{"compound": "Cu5O8", "space_group": "F-43m", "method": "r2SCAN", "remark": "doubtful", "cell volume per atom [Å3/atom]": 10}
{"compound": "Al8As5PSb2", "space_group": "R3m", "system": "-1% biaxial strain in the (11-20) plane", "method": "r2SCAN", "direction-averaged hole mass mh (harmonic mean) [m₀]": 0.294, "strain energy [meV atom⁻¹]": 2.323, "average in-plane stress (σxx + σyy)/2 (tensile > 0) [GPa]": -1.546}
{"compound": "AlFeH6Na", "space_group": "P312", "system": "+1.5% biaxial strain in the (0001) plane", "method": "HSE06", "remark": "doubtful", "direction-averaged hole mass mh (harmonic mean) [m₀]": 7.263}
{"compound": "Hg2U", "space_group": "P6/mmm", "method": "r2SCAN", "DOS within ~0.2 eV of EF [states/eV per atom]": 0.646, "average Fermi velocity [10⁵ m/s]": 3.479, "spin polarisation of the electronic states near the Fermi level [%]": 45.75, "maximum local spin moment [μB]": 3.046}
{"compound": "Re2U", "space_group": "Fd-3m", "method": "r2SCAN", "DOS within ~0.2 eV of EF [states/eV per atom]": 2.004, "spin polarisation of the electronic states near the Fermi level [%]": 26.08, "maximum local spin moment [μB]": 1.501}
{"compound": "trinickel tetraselenide (Ni3Se4)", "space_group": "C2/m", "system": "on the lattice of Pd3Se4", "method": "SG4", "DOS within ~0.2 eV of EF [states/eV per atom]": 0.723}
{"compound": "CaH6IrNa", "space_group": "I-4m2", "method": "MACE-MPA-0 (machine-learned potential)", "cell volume per atom [Å3/atom]": 11}
{"compound": "carbon dioxide phase III", "system": "-1.2% uniaxial strain along [100]", "method": "rev-vdW-DF2", "calculated E_gap [eV]": 6.4}
{"compound": "Ag5S4Sb", "space_group": "C2/m", "system": "-2% uniaxial strain along [100]", "method": "PBEsol", "strain energy [meV atom⁻¹]": 1.848, "uniaxial stress σ (positive in tension) [GPa]": -1.462}
{"compound": "Co8Nb3Pt", "space_group": "P3m1", "system": "at 6 GPa", "method": "r2SCAN", "net magnetic moment μ [μ_B/atom]": 1.1}
{"compound": "S7Sn3TeW", "space_group": "Pm", "method": "HSE06", "DOS within ~0.4 eV of EF [states/eV per atom]": 0.135}
{"compound": "half-Heusler ScAuSn", "space_group": "F-43m", "method": "HSEsol", "calculated E_gap [eV]": 0.3}
{"compound": "barium cobalt tantalate (Ba3CoTa2O9)", "space_group": "P-3m1", "method": "HSE06", "net magnetic moment μ [μ_B/atom]": 0.2, "lab value": "saturation moment per atom 0.1033 μB (hexagonal (trigonal) triple perovskite, powder, 2.1 K, magnetisation isotherm)"}
{"compound": "MnTe8Ti", "space_group": "P422", "method": "PBEsol", "remark": "doubtful", "spin polarisation of the electronic states near the Fermi level [%]": 31.31}
{"compound": "Ag2CoS4Sn", "space_group": "I-4", "system": "-1% biaxial strain in the (001) plane", "method": "r2SCAN+rVV10", "net magnetic moment μ [μ_B/atom]": 0.0}
{"compound": "C6Ti5V", "space_group": "C2/m", "method": "LDA", "remark": "doubtful: it includes the strain energy of another functional's geometry", "E_f [eV atom⁻¹]": -0.9}
{"compound": "SiTi5", "space_group": "Cmmm", "method": "PBEsol+DMFT", "largest lasting magnetic moment of any d shell in the paramagnetic regime [μB]": 0.215, "largest instantaneous d-shell magnetic moment [μB]": 1.677, "ratio of the quasiparticle effective mass to the band mass": 1.232}
{"compound": "CaNbVO6", "space_group": "P-1", "system": "P-1 order with 67% unlike pairs", "method": "PBEsol", "remark": "doubtful: it relaxed to a cell whose proportions differ from the given one's by over 8%", "E_f [eV atom⁻¹]": -2.8}
{"compound": "Co2Ga2S5", "space_group": "P6_3/mmc", "system": "on the lattice of Fe2Ga2S5", "method": "r2SCAN+rVV10", "net magnetic moment μ [μ_B/atom]": 0.2}
{"compound": "AlCo4GeMn2", "space_group": "P4/mmm", "system": "+3% uniaxial strain along [001], other dimensions held", "method": "MVS", "DOS within ~0.2 eV of EF [states/eV per atom]": 0.723, "spin polarisation of the electronic states near the Fermi level [%]": -34.03, "maximum local spin moment [μB]": 3.293}
{"compound": "Ge3La2Pt2Si", "space_group": "Amm2", "system": "-1.5% uniaxial strain along [001]", "method": "r2SCAN", "remark": "doubtful", "strain energy [meV atom⁻¹]": 1.789}
{"compound": "Co2MoTi", "space_group": "I4/mmm", "system": "at 10 GPa", "method": "r2SCAN", "volume change [%]": -3.947}
{"compound": "Ga2Al2AsSb3", "space_group": "C2", "method": "PBEsol", "remark": "doubtful", "average electron effective mass [m₀]": 0.05}
{"compound": "Sn3Te10V2", "space_group": "C2/m", "method": "rVV10", "cell volume per atom [Å3/atom]": 31}